DFT results

compound  space group  system  theory  remark  result  experimental value
Hf2TaC3  #164  at the lattice parameters of TaNb2C3  r²SCAN  -  ρ0 × λ (∥ c) 13.76 10⁻¹⁶ Ω m²  -
GaYN2  #115  pressurized to 2.5 GPa  r²SCAN  -  mean atomic volume 14 Å³/atom  -
Ru2GeHf  #123  -  PBE  -  ρ0 × λ (∥ c) 74.52 10⁻¹⁶ Ω m²; arithmetic mean of the Voigt and Reuss shear moduli 68.94 GPa; isotropic Young's modulus in the Voigt–Reuss–Hill (VRH) scheme 185.6 GPa; c11 327.7 GPa; c12 155.9 GPa; c13 119.5 GPa  -
B1 niobium monocarbide  -  pressurized to 2.5 GPa  r²SCAN  -  D(E) averaged from about 0.2 eV below to about 0.2 eV above EF 0.350 states/eV per atom; mean Fermi velocity ⟨vF⟩ 8.479 10⁵ m/s; isotropically averaged Drude plasma energy 7.708 eV; orientation-averaged ρλ product 7.119 10⁻¹⁶ Ω m²  -
Cu2LaSi2  #139  -  PBE  -  D(E) averaged from about 0.2 eV below to about 0.2 eV above EF 0.282 states/eV per atom  -
GaIn2N3  #164  at the lattice parameters of In2AlN3  HSE06  -  computed energy gap 1.9 eV  -
cubic rhenium trioxide  #221  -  PBE  -  mean Fermi velocity ⟨vF⟩ 8.752 10⁵ m/s  -
tantalum trialuminide (TaAl3)  #123  -  EAM (force field)  doubtful: it relaxed to a cell whose proportions differ from the given one's by over 8%  mean atomic volume 17 Å³/atom  TaAl3 (I4/mmm): volume = 15.75 Å³/atom (293 K, diffraction)